Simulation summary

Crystal & Symmetry & Case & Theory & Remark & Result & measured \\
\hline
orthorhombic Ca$_{2}$CdAs$_{2}$ & Cmc2$_{1}$, orthorhombic & - & HSE06 with spin–orbit coupling & - & undoped conductivity over relaxation time (900 K) 0.00025 ×10¹⁸ per Ω m s & - \\
NH4Ge3O4(BO4) & P-1 & holes & r2SCAN with spin–orbit coupling & The holes are so heavy that they may hop rather than move in bands, which the calculation assumes & Seebeck coefficient at 900 K (doping 1e+18 per cm³) 794 μV/K; Seebeck coefficient at 900 K (doping 1e+19 per cm³) 596 μV/K; Seebeck coefficient at 900 K (doping 1e+20 per cm³) 397 μV/K; Seebeck coefficient at 900 K (doping 1e+21 per cm³) 194 μV/K & - \\
trigonal BaRuTeO$_{6}$ & P312, trigonal & - & r2SCAN & - & highest phonon frequency 697 cm-1; highest longitudinal phonon frequency at gamma 691 cm-1; mean phonon frequency 356 cm-1; Debye temperature of the mean phonon frequency 683 K; widest phonon gap 49 cm-1; zero point energy 66.2 meV/atom & - \\
rhombohedral Ba$_{3}$CaPdO$_{6}$ & R$\bar{3}$c, rhombohedral & calculated at 300 K & r2SCAN & - & cubic forces at classical thermal displacements percent of harmonic 16; four phonon percent of heat carrying phonons scattering 4; tunnelling percent of conductivity 6 & - \\
orthorhombic ScAsS$_{3}$ & Pnma, orthorhombic & calculated at 300 K & r2SCAN+rVV10 & - & median speed (heat carriers along the best direction) 2.0 km/s; median lifetime (heat carriers along the best direction) 5.8 ps & - \\
orthorhombic NaClO$_{4}$ & Cmcm, orthorhombic & - & r2SCAN & - & electronic permittivity 2.17; ionic permittivity 2.70; refractive index 1.47; birefringence 0.015; reflectance below the gap 0.037; electronic polarisability 5.31 Å³ per formula unit & refractive index 1.4617 (orthorhombic, at 589 nm), size of the birefringence 0.012 \\
BaZn2Sb2 & Pnma & at 300 K & r2SCAN+rVV10 & - & lattice thermal conductivity (a) 0.97 W/(m K); lattice thermal conductivity (b) 2.3 W/(m K); lattice thermal conductivity (c) 1.2 W/(m K) & thermal conductivity 1.6 W/(m K) (295 K, less the electrons' part, room-temperature lattice thermal conductivity) \\
rhombohedral K$_{5}$CuSb$_{2}$ & R$\bar{3}$m, rhombohedral & calculated at 300 K & r2SCAN+rVV10 & - & lattice thermal conductivity 0.54 W/(m K); isotopically pure lattice thermal conductivity 0.54 W/(m K); lattice thermal conductivity in 100 nm grains 0.50 W/(m K); lattice thermal diffusivity 0.46 mm²/s; isochoric heat capacity 1.16 MJ/(m³ K); heat capacity weighted anharmonic linewidth percent of frequency 7.1 & - \\